Computed values

With r²SCAN+rVV10, we obtain for CsTlY2Se4 (No. 187) a conduction-band effective mass of 0.74 m_0.
Calculations on HfTaCAs (P-6m2) with DFT (r2SCAN) (remark: metallic, and in good metals electrons carry most of the heat) yield a K/G of 1.50, a speed of sound (longitudinal) of 5.64 km s⁻¹, a shear-wave speed cs of 3.35 km s⁻¹, a mean sound velocity vm of 3.71 km s⁻¹, a characteristic Debye temperature Θ of 450 K and a lower limit of lattice thermal conductivity of 1.1 W m⁻¹ K⁻¹.
With DFT (r2SCAN), we obtain for BiZrTaO6 (No. 163) a magnitude of the Zr quadrupole coupling constant of 25.7 MHz, a maximum zirconium nuclear quadrupole resonance (NQR) frequency of 7.71 MHz, an electric field gradient (EFG) Vzz at tantalum nuclei of 8.40 ×10²¹ V/m², an electric field gradient asymmetry η at the tantalum nucleus of 0.00, a magnitude of the Ta quadrupole coupling constant of 644 MHz and a maximum tantalum nuclear quadrupole resonance (NQR) frequency of 138 MHz.
With r²SCAN+rVV10, we obtain for the 99Ru Mössbauer spectrum of C26H38Cl2N2O4Ru2 (P-1) a Ru Mössbauer isomer shift with respect to ruthenium metal of -0.57 mm/s, a quadrupolar coupling constant at the Ru nucleus of 0.56 mm/s, an electric field gradient (EFG) Vzz at ruthenium nuclei of 7.23 ×10²¹ V/m² and an electric field gradient asymmetry η at the ruthenium nucleus of 0.71.
With DFT (r2SCAN), we obtain for In2Ga4Al (No. 65) a ΔHf of 0.11 eV/atom.
Calculations on LaMgCu2Ge2 (P-3m1) with DFT (r2SCAN) (remark: metallic, and in good metals electrons carry most of the heat) yield an electronic part of the thermal conductivity at 300 K derived from the electrical resistivity via the W–F law of 32 W m⁻¹ K⁻¹, a K/G of 1.64, a speed of sound (longitudinal) of 4.98 km s⁻¹, a shear-wave speed cs of 2.89 km s⁻¹, a mean sound velocity vm of 3.21 km s⁻¹, a characteristic Debye temperature Θ of 361 K and a lower limit of lattice thermal conductivity of 0.86 W m⁻¹ K⁻¹.
Calculations on KNaMnI4 (No. 11) with r²SCAN+U+rVV10 yield a largest sphere-integrated spin magnetisation of 4.49 Bohr magnetons.
Calculations on InVO2 (No. 12) with r²SCAN+U yield a mean atomic volume of 13.0 Å³/atom.
Calculations on Sr4ZnGa3 (No. 25) with DFT (r2SCAN) yield a ΔHf of -0.40 eV/atom.
Calculations on Tl2Zn(SeO4)2·6H2O (P21/c) with r²SCAN shifted to the HSE06 gap yield a photon energy hν at the 1 per micron onset of direct absorption of 5.67 eV, a theoretical onset–gap separation (E_onset − E_gap) of 0.24 eV, a photon energy hν at the 10 per micron onset of direct absorption of 5.83 eV, a linear absorption coefficient (direct transitions, 589 nm) of 0.00 per μm and an ideal solar cell efficiency η (thickness L = 0.5 μm, direct absorption) of 0.0 %.
With DFT (r2SCAN), we obtain for BaMg4Ag4 (No. 87) a plasma frequency of 4.86 eV, an rms electron group velocity at EF of 7.12 ×10⁵ m/s, an electrical resistivity times electron MFP of 16.3 ×10⁻¹⁶ Ω m², a minimum unscreened plasma frequency of 4.41 eV, a maximum plasma frequency of 5.67 eV and a ρλ product along the best axis of 13.0 ×10⁻¹⁶ Ω m².
Calculations on Sr2Ir5Ga4 (Fmmm) with DFT (r2SCAN) (remark: metallic, and in good metals electrons carry most of the heat) yield a K/G of 2.33, a speed of sound (longitudinal) of 4.22 km s⁻¹, a shear-wave speed cs of 2.20 km s⁻¹, a mean sound velocity vm of 2.47 km s⁻¹, a characteristic Debye temperature Θ of 275 K and a lower limit of lattice thermal conductivity of 0.67 W m⁻¹ K⁻¹.
With DFT (r2SCAN), we obtain for TaVPdAu (P4mm) a theoretical VBM–CBM gap of 0.00 eV.
Calculations on LaTi2Sn (No. 63) with DFT (r2SCAN) yield a stiffness coefficient c44 of 49.4 GPa, a stiffness coefficient c55 of 77.4 GPa and a stiffness coefficient c66 of 47.2 GPa.
With r²SCAN+rVV10, we obtain for CsBe2NpCl8 (No. 148) a splitting between the top valence band and the next same-spin band of 0.11 eV and a separation of the valence-band edges of the two spin channels of 1.53 eV.
Calculations on C13H16O2 (P-1) with hybrid DFT (HSE06) yield a theoretical minimum direct band gap of 3.81 eV and a theoretical band-gap energy (incl. SOC) of 3.69 eV.
With DFT (r2SCAN), we obtain for Sr2AgGa4Al3 (P-4m2) an electron occupation of the 4d subshell per silver atom of 9.7, a barycentre of the filled part of the Ag 4d band referenced to the Fermi energy of -5.13 eV, an electron occupation of the 4s subshell per gallium atom of 1.2, a barycentre of the filled part of the Ga 4s band referenced to the Fermi energy of -6.49 eV, an electron occupation of the 4p subshell per gallium atom of 2.5 and a barycentre of the filled part of the Ga 4p band referenced to the Fermi energy of -2.75 eV.
Calculations on Na2In2B2P4O16(OH)2 (No. 14) with DFT (r2SCAN) yield an effective hole mass parallel to a of 1.9 m_0.
Calculations on TaNbCrMn (No. 216) with DFT (r2SCAN) yield a N(EF) with SOC of 0.53 per eV per atom and an atomization energy per atom with SOC of 5.11 eV/atom.
Calculations on Li2Ca2Ta3O10 (No. 139) with DFT (r2SCAN) yield a dNN(Ta–O) of 1.88 Å, a dNN(Li–O) of 2.06 Å and a dNN(Ca–O) of 2.52 Å.
Calculations on Ba2AgZnSn2 (No. 187) with DFT (r2SCAN) yield a mean atomic volume of 32.5 Å³/atom.
Calculations on Ba2NbWN5 (No. 36) with DFT (r2SCAN) yield a theoretical VBM–CBM gap of 2.16 eV.
Calculations on La5P4Te (No. 71) with r²SCAN+rVV10 yield a compression modulus of 75 GPa.
Calculations on Rb4LaNp3S8 (No. 166) with hybrid DFT (HSE06) yield a theoretical VBM–CBM gap of 1.57 eV.
Calculations on Ba2La3Sn4 (No. 14) with DFT (r2SCAN) yield a magnetic moment of 0.10 Bohr magnetons per atom.
Calculations on Cu3Mn2F12·12H2O (P-1) with r²SCAN+U yield a mean atomic volume of 8.6 Å³/atom. As measured, it has a volume of 8.80 Å³/atom (diffraction).
With DFT (r2SCAN), we obtain for Ac2Al3Si (No. 25) an electronic density of states at the Fermi level N(EF) of 0.38 per eV per atom.
With DFT (r2SCAN), we obtain for HfCoNiZn (F-43m) a N(EF) with SOC of 0.37 per eV per atom and an atomization energy per atom with SOC of 4.53 eV/atom.
With r²SCAN+U, we obtain for CeYAl2O6 (Imm2) a dNN(Al–O) of 1.89 Å, a dNN(Y–O) of 2.29 Å and a dNN(Ce–O) of 2.34 Å.
Calculations on PdZnAl4 (No. 141) with DFT (r2SCAN) yield an imaginary dielectric function ε2 (interband only) at 3 eV of 22 and an imaginary dielectric function ε2 (interband only) at 5 eV of 4.8.
With DFT (r2SCAN), we obtain for SrCrCoP2 (I-4m2) an electric field gradient (EFG) Vzz at phosphorus nuclei of -2.71 ×10²¹ V/m² and an electric field gradient asymmetry η at the phosphorus nucleus of 0.44.
Calculations on MgPd4PtAs (No. 123) with DFT (r2SCAN) yield a product of resistivity and electron mean free path along the least favourable axis of 21.9 ×10⁻¹⁶ Ω m².